Computed values

tetragonal SnGeO4 [I-4m2], (100) slab, 7.8 Å film by DFT (PBE) => IP 6.79 eV
rhombohedral Al2PAs [R3m], (11-20) slab, 7.9 Å film by HSE03 => theoretical E_gap 1.72 eV
orthorhombic Co6NbTa [Amm2] by MACE-MPA-0 (machine-learned potential) => volume 12.2 A^3/atom
zinc-blende GaSb [F-43m], (110) surface, 10.7 Å film by DFT (LDA) => surface energy 0.67 J/m2
trigonal NiCoFe [P3m1] by PET-OMat-S (machine-learned potential) => elastic stiffness coefficient c44 41.17 GPa, Voigt-Reuss-Hill Poisson ratio ν_VRH 0.349, aggregate compressional wave velocity VP 5.297 km s⁻¹, isotropic aggregate VS 2.550 km s⁻¹, Debye characteristic temperature from elastic data 382.7 K [experimental value: NiCoFe (Fm-3m): Poisson's ratio = 0.35 (polycrystal)]
orthorhombic SnSr2S4 [Ama2], neutral missing Sr atom (V_Sr) (6-fold site), 28-atom cell by DFT (PBEsol) => total magnetic moment per cell 2 Bohr magnetons, largest local spin magnetic moment μ_spin 0.473 Bohr magnetons
BN [Fmm2], sheet, 2 layers by TPSS => electron affinity χ 1.46 eV [experimental value: BN (cubic, F-43m): electron affinity = -0.3 eV]
tetragonal CaSrTe2 [P4/mmm], (110) slab, 9.7 Å film by LAK (remark: doubtful: it includes the strain energy of another functional's geometry) => surface energy 0.32 J/m2
rhombohedral Al2AgNi [R-3m] by MACE-MPA-0 (machine-learned potential) => lowest ω_opt(Γ) (< 0 if imaginary) 59.62 cm⁻¹
wurtzite indium phosphide [P6_3mc], (10-10) slab, 3.6 Å film by MACE-MPA-0 (machine-learned potential) => surface energy 0.44 J/m2 [experimental value: InP (F-43m): surface energy = 0.86 J/m² (single crystal, (110) face, indentation bend fracture)]
trigonal GaInN2 [P3m1], under -1% of biaxial strain in the (0001) plane (on the ordered crystal's own axes) by DFT (PBE) (remark: doubtful) => theoretical largest energy gap near the Fermi level 0.203 eV [experimental value: In0.5Ga0.5N (alloy, wurtzite, P63mc): band gap = 1.75 eV (film, 295 K, optical absorption)]
Tl2AlInSe4 [I-42m] by PW91 (remark: doubtful: it includes the strain energy of another functional's geometry) => ΔE_mix vs. I4/mcm TlInSe2 and I4/mcm TlAlSe2 1.979 meV atom⁻¹
WSeTe [Pnnm], sheet, 2 layers by DFT (LDA) (remark: doubtful) => electron effective mass 0.52 mₑ
beta-GaS [P63/mmc], sheet, 1 layer by DFT (LDA) => electron effective mass 0.54 mₑ
monoclinic PtIrSi2 [P2_1/m] by DFT (PBE) => DOS within ~0.2 eV of EF 0.137 states/eV per atom
1T-hafnium diselenide [P-3m1], ultrathin sheet, 4 layers by hybrid DFT (HSE06) => theoretical E_gap 1.04 eV [experimental value: bulk HfSe2 (1T octahedral layered, P-3m1): band gap = 1.13 eV]